Simulation summary

Y2IrSi2 (P4/mbm) by LDA (VWN) => near-Fermi-level density of states (DOS, window half-width ≈ 0.2 eV) 0.503 states/eV per atom
AuLaS2 (Pnnm, no. 58) by r2SCAN meta-GGA (remark: doubtful) => orientationally averaged effective hole mass (harmonic average) 0.809 m0
Bi2K2PbSn (P3m1, no. 156) by DFT (PBEsol) (remark: doubtful: the gap is so narrow that the bands may be crossed or inverted) => calculated bandgap energy 0.02 eV
InO4W (Cmmm, no. 65) by DFT (PBEsol) => bulk modulus B 200 GPa
BiInSe2 (R-3m, no. 166) by DFT (PBEsol) => bulk modulus B 43 GPa
Pb3ZnSe2Te2 (Amm2) by DFT-LDA (remark: without LO-TO splitting) => maximum zone-center phonon frequency (no LO-TO splitting) 170 cm-1
Mg2YCu2 (I4/mmm) by r2SCAN+rVV10 => formation energy from the elements -0.12 eV atom⁻¹
B2CS (I-42d) by r2SCAN meta-GGA => elastic stiffness coefficient c13 98.38 GPa, elastic stiffness coefficient c33 494.1 GPa, elastic stiffness coefficient c44 251.8 GPa, ν_H 0.119, isotropic aggregate V_P 12.97 km s⁻¹, transverse wave speed c_T in a polycrystalline solid 8.530 km s⁻¹
AgSbSn (Amm2, no. 38) by optB86b-vdW => near-Fermi-level density of states (DOS, window half-width ≈ 0.2 eV) 0.378 states/eV per atom, mean Fermi speed 9.632 10⁵ m/s
platinum, uniaxial strain ∥ [111]: +3% by PET-MAD-S 1.6 (machine-learned potential) => average volume per atom 15.5 Å³ per atom; vs expt.: unstrained Pt (Fm-3m): volume 15.09 Å³/atom (diffraction)
CaS2Se2Zn3 (R3m, no. 160) by DFT (PBEsol) => average volume per atom 23.0 Å³ per atom
Na2InGaH4 (Amm2) by DFT (PBEsol) (remark: doubtful: two programs disagree under PBEsol) => average high-frequency dielectric constant 7.432, direction-averaged n(0) 2.726